Calculated properties

diamond-cubic Ge [Fd-3m], at 8 GPa | GFN1-xTB (tight binding) | electronic density of states near the Fermi level (within about 0.2 eV): 0.046 states/eV per atom
tin hafnium oxide (SnHfO3) [R-3], ε_biax = +3% in the (0001) plane | r2SCAN+rVV10 | direction-averaged hole mass m_h (harmonic mean): 0.603 mₑ | E_strained − E_unstrained: 19.50 meV per atom | direction-averaged in-plane stress σ_ip (positive for tension): 6.166 GPa
In2GaNAs2 [Imm2], ε_biax = +1.6% in the (010) plane | DFT-LDA | electronic density of states near the Fermi level (within about 0.2 eV): 0.104 states/eV per atom | E_strained − E_unstrained: 4.626 meV per atom | direction-averaged in-plane stress σ_ip (positive for tension): 2.181 GPa
OsPAs [Pmn2_1] | MACE-MPA-0 (machine-learned potential) | modulus of rigidity (Hill average): 132.1 GPa | VRH Young's modulus: 326.0 GPa | VRH Poisson's ratio: 0.234 | aggregate compressional wave velocity V_P: 6.090 km s⁻¹ | transverse sound velocity v_t of the polycrystalline aggregate: 3.590 km s⁻¹ | Debye temperature from elastic wave velocities: 470.1 K
TlInV2O8 [P-1] | PBE+U | mean atomic volume: 14.9 A^3/atom
zirconium tungsten ruthenium silicide (Zr3WRu2Si3) [Amm2], ε_biax = +1.5% in the (001) plane | PET-OMAD-S (machine-learned potential) | mean atomic volume: 16.1 A^3/atom
PdAl2 [Fm-3m] | DFT (PBE) (remark: without LO-TO splitting) | highest optical phonon frequency at Γ: 270 1/cm
intermetallic TaWRu3Co3 [P4mm] | r2SCAN meta-GGA | ρ: 13.49 g/cc | mean nearest-neighbor separation: 2.587 angstrom | a-axis lattice constant: 3.742 angstrom | c-axis length: 7.427 angstrom | mean distance d_avg of the 12 nearest atoms from the W site: 2.645 angstrom
rock-salt VN [Fm-3m] | DFT (PBEsol) (remark: without LO-TO splitting) | highest optical phonon frequency at Γ: 392 1/cm
sodium aluminum fluoride (Na3AlF6) [Fm-3m] | SCAN | electron effective mass m*: 0.58 mₑ
InGaAl2S5O [P1], ε_biax = +3% in the (001) plane | SevenNet-l3i5 (machine-learned potential) | mean atomic volume: 20.4 A^3/atom
low cristobalite (SiO2), ε_[001] = -0.5%, uniaxial | DFT (PBE) | mean atomic volume: 15.3 A^3/atom [experimental value: unstrained SiO2 (P41212): volume 14.35 Å³/atom (diffraction)]
Na3NbSe4 [I-43m] | DFT-LDA | elastic stiffness coefficient c44: 2.11 GPa | VRH Poisson's ratio: 0.407
magnesium copper oxide (MgCuO2) [P-6m2] | DFT (PBE) | ρ: 4.441 g/cc | mean nearest-neighbor separation: 2.032 angstrom | a-axis lattice constant: 3.519 angstrom | c-axis length: 4.178 angstrom | mean distance d_avg of the 4 nearest atoms from the Cu site: 2.046 angstrom
iron chloride (FeCl3), sheet | DFT (PBE) | largest local spin magnetic moment μ_spin: 3.761 μ_B
Li8PbO6 [R-3], +6.75% shear strain between [1-100] and [0001] | DFT (PBEsol) | mean nearest-neighbor separation: 1.926 angstrom | shortest Li nearest-neighbour distance: 1.852 angstrom | longest Li–X distance (X = first-shell neighbor): 2.139 angstrom